DFT results

Calculations on Ti2Ga [P63/mmc] with DFT-LDA yield a volume of 15.0 Å³/atom. Experimentally, it has a volume of 16.15 Å³/atom (diffraction).
Calculations on D024 TiNi3 with r²SCAN+D3 yield a volume of 11.2 Å³/atom. In the lab, it shows a volume of 11.67 Å³/atom (diffraction).
With vdW-DF-cx, we obtain for monoclinic ZnWO4 a volume of 11.0 Å³/atom. When it is measured, the volume is 11.03 Å³/atom (diffraction).
Calculations on monticellite (CaMgSiO4) [Pnma] with HSEsol yield a volume of 11.9 Å³/atom. In the lab, it shows a volume of 12.24 Å³/atom (diffraction).
With vdW-DF-cx, we obtain for RbBiGeS4 [P2_1/c, No. 14] a volume of 26.7 Å³/atom. Measurements on it find a volume of 27.41 Å³/atom (153 K, diffraction).
Calculations on IrSe2 [Pnma] with SCAN yield a volume of 19.5 Å³/atom. Experiment gives IrSe2 (Pnma) a volume of 19.35 Å³/atom (diffraction).
Calculations on zinc-blende CuBr with optB88-vdW yield a volume of 23.3 Å³/atom. Experimentally, it has a volume of 23.09 Å³/atom (diffraction).
With BEEF-vdW, we obtain for CoP3 skutterudite a volume of 14.5 Å³/atom. In experiments on it, the volume is 14.33 Å³/atom (diffraction).